Task: estimate the PBE+D3(BJ) result for aluminum arsenide (AlAs) (at p = 2 GPa).
Answer: calculated energy band gap 1.4 eV
When AlAs (F-43m) at ambient pressure is measured, the band gap is 2.16 eV (approximate).

Q: What does GGA-PBEsol give for cubic SnPtCdLi (F-43m)?
A: The calculated energy band gap is 0.0 eV.

Q: What does HSE give for SiO2 (C2221)?
A: The calculated energy band gap is 7.5 eV.
Measurements on SiO2 (phase not stated) find a band gap of 8.95 eV.

Q: What does PBE0 give for trigonal ordered In₀.₅Ga₀.₅N (P3m1)?
A: The calculated energy band gap is 2.1 eV.
As measured, In0.5Ga0.5N (alloy, wurtzite, P63mc) has a band gap of 1.75 eV (film, 295 K, optical absorption).